Crystal; Symmetry; System; experiment; Functional; Bulk modulus [GPa]
NbSiC2; R3m; -; -; PET-OMat-S (machine-learned potential); 184
NaNiFeAs2; I-4m2; -; -; PET-OMat-S (machine-learned potential); 49
Ba2Na2CS; P-6m2; -; -; PET-MAD-S 1.6 (machine-learned potential); 34
PdNiSi2; P4mm; -; -; PET-OMat-S (machine-learned potential); 160
Ga3NPAs; Cm; -; -; PET-MAD-S 1.6 (machine-learned potential); 95
HgMgSeTe; R3m; -; -; SevenNet-l3i5+D3(BJ) (machine-learned potential); 42
SnSiO4; P2; -; -; MACE-MPA-0 (machine-learned potential); 25
RbTlTe2; P63/mmc; -; -; GGA-PBEsol; 25
Zn2SSe; P-4m2; -; -; RPBE; 59
RuGa; Pm-3m; at the lattice parameters of RuSi; -; GGA-PBEsol; 332
CdZnTe2; P3m1; -; -; GGA-PBE; 38
delafossite CuAlO2; R-3m; -; bulk modulus 200 GPa (high-pressure X-ray diffraction); GGA-PBE; 168
Cu3GaN; Pm-3m; -; -; PET-OMAD-S (machine-learned potential); 129
Zr2CIn MAX phase; -; -; bulk modulus 127 GPa (MAX phase); GGA-PBEsol; 129
B1 AlN; -; -; bulk modulus 295 GPa (powder, diamond anvil cell equation of state); MACE-MPA-0 (machine-learned potential); 249
MgAlSi; P4/nmm; at the lattice parameters of NaAlSi; -; r²SCAN; 27